First-principles data

Formula, Space group, Case, experiment, Theory, Remark, Theoretical band gap [eV]
triclinic magnesium pyrovanadate, -, "ε_[010] = -1%, uniaxial", -, GGA-PBEsol, -, 2.73
Mg2Ge3ZnS6, "P2/m, no. 10", at 6 GPa, -, GGA-PBEsol, -, 0.00
CoPt2, Immm, spins parallel, -, LDA, -, 0.00
TaTi2SiC4, P3m1, "-4.5% biaxial strain in the (10-10) plane, other dimensions held", -, GGA-PBEsol, -, 0.00
Lu5CuSe6S2, "R3m, no. 160", -, -, B3PW91, -, 2.56
B2 NiTi, Pm-3m, at 4 GPa, "NiTi (austenite, Pm-3m) at ambient pressure: band gap 0 eV (metallic, no gap)", HSE, -, 0.00
MgBr2 (magnesium dibromide), "Fm-3m, no. 225", -, MgBr2 (P-3m1): band gap 8.2 eV, DD-r2SCANH, -, 3.97
Ti2MoSiGe5, "C2, no. 5", -, -, HSE, -, 0.00
La2Ni4Sb2CN, C2/m, -, -, HSE, -, 0.00
87R-carborundum, "R3m, no. 160", "uniaxially strained by +1.5% along [1-100], zero transverse strain", "unstrained SiC (2H, P63mc): band gap 3.2 eV", r²SCAN, -, 2.27
Sn2TiTe2Se4, "C2/m, no. 12", -3% (001) biaxial strain, -, rev-vdW-DF2, doubtful: it relaxed to a cell whose proportions differ from the given one's by over 8%, 0.00
ScPt5As, "P4/mmm, no. 123", -, -, rMS-RPBEl, -, 0.00
CsInBiH, "P3m1, no. 156", -1% (0001) biaxial strain, -, r²SCAN, doubtful, 0.27
AgH2OCl, "Pmma, no. 51", +2% (001) biaxial strain, -, HSE, -, 2.96
Au3Cu7, "C2/m, no. 12", "uniaxially strained by +2.4% along [100], zero transverse strain", -, HISS, -, 0.00
GaVO4, Cmcm, -1.5% uniaxial strain along [100], -, DD-RSH-CAM, -, 6.44
MgZnSe2, "P1, no. 1", -, -, LC-ωPBE, -, 7.56
Zn5SeTe4, "Cm, no. 8", "ε_[001] = +2%, uniaxial", -, HSE, -, 2.00
Pd6Si, "P4/mmm, no. 123", at 6 GPa, -, M06-SX, -, 0.00
FeCo6Pt7, "C2/m, no. 12", -, -, LDA, -, 0.00
Sr2Ti2Sb2OF2, "I4/mmm, no. 139", +2.25% (001) biaxial strain, -, r2SCAN+SOC, -, 0.00
Fe3AlB4, "Pmmm, no. 47", -, -, r²SCAN, -, 0.00
Rh6PdCu, C2/m, C2/m order with 83% unlike pairs, -, r²SCAN, -, 0.00
SrAg2SiS3Se, P1, -, -, HSE12, -, 1.88
Ca2Ir4InGe3, P-4m2, -3.6% uniaxial strain along [001], -, HSE, -, 0.00
CH4 (methane), "I-43m, no. 217", at 0.5 GPa, -, HSE06+D3, -, 9.59
Au3Ag6In2, "C2/m, no. 12", -, -, HSE, -, 0.00
MgIn2Se4 (magnesium indium selenide), "I-4, no. 82", -, -, PBEsol0, -, 2.91
Sr3VN3, "Cmcm, no. 63", -, -, DD-PBE0, -, 1.61
orthorhombic perovskite calcium zirconium trioxide, -, "ε_[010] = +0.8%, uniaxial", -, GGA-PBEsol, -, 4.02
MoS2, P-6m2, -, -, GFN1-xTB (tight binding), doubtful: it relaxed to a cell whose proportions differ from the given one's by over 8%, 0.99
UFeGa5, "P4/mmm, no. 123", "ε_[110] = +2%, uniaxial", "unstrained UFeGa5 (P4/mmm): band gap 0 eV (a metal, no gap)", r²SCAN, -, 0.00